Calculations on an As substitutional on S (site 1 of 2) in BaCu₂GeS₄ (P3₁21) (1-in-36 replacement) with HSE06 yield a calculated maximum bandgap in the neighbourhood of the Fermi energy of 1.306 eV, a calculated gap between the highest occupied and lowest unoccupied levels of 0.810 eV, a net spin magnetic moment per cell of 1 μB and a largest atomic spin magnetic moment of 0.288 μB. Measurements on undoped BaCu2GeS4 (P3121) find a band gap of 2.49 eV (UV-vis diffuse reflectance).